Simulation summary

DFT-HSE06 run on cubic antiperovskite K3OBr finished: calculated band gap = 2.2 eV
DFT-PBE run on ZrCu4Al (space group F-43m) finished: volume = 14 Å³ per atom
r²SCAN+rVV10 run on Mo3VLiO12 (space group Pm) finished: density = 4.22 g/cm³, energy above competing phases = 47 meV/atom, cohesive energy = 5.64 eV/atom
DFT-r2SCAN run on Zr3ReIn (space group I4mm) finished: density = 9.19 g/cm³, states at Fermi level = 0.633 per eV per atom
DFT-PBEsol run on AlPtLi2 (space group F-43m) finished: phonon-limited resistivity at 300 K along the best direction, with spin-orbit coupling = 7.57 μΩ cm, ratio of the highest to the lowest resistivity by direction, with spin-orbit coupling = 1, phonon-limited resistivity at 77 K by Ziman's formula, with spin-orbit coupling = 1.09 μΩ cm, rise of the phonon-limited resistivity with temperature at 300 K, with spin-orbit coupling = 0.39 % per K, Drude lifetime of the electrons at 300 K, with spin-orbit coupling = 12.9 fs, plasma energy in PBEsol, with spin-orbit coupling = 7.07 eV
DFT-HSE06 run on CsGeI2Br (space group Pm) finished: calculated band gap = 1.0 eV
PBEsol, at 300 K with vibrations run on HgIn3Sb3Te (space group R3m) finished: volume at 300 K with vibrations by PBEsol = 34.85 Å³ per atom
r²SCAN+D4 run on ScBr3 (space group C2/m) finished: formation energy = -2.0 eV per atom [observed: ScBr3 (R-3): formation enthalpy = -743.1 kJ/mol (298 K)]
DFT-r2SCAN run on Al2Li3 (space group R-3m) finished: width of the clear window above the lowest plasmon = 0.00 eV, width of the hyperbolic range of photon energy = 0.00 eV, chroma C* = 5, lightness L* = 79, redness a* = -4, yellowness b* = -3
r²SCAN+D4 run on Al2CF2 (space group R3m) finished: density = 2.92 g/cm³
DFT-r2SCAN run on BaIn4Pb4 (space group I4/mmm) finished: volume = 31 Å³ per atom
anisotropic Eliashberg theory in PBEsol run on PtCaSi3 (space group I4mm) finished: superconducting temperature by anisotropic Eliashberg theory = 0.9 K [observed: superconducting temperature = 2.3 K (from the heat capacity's onset, on a polycrystal with impurity phases)]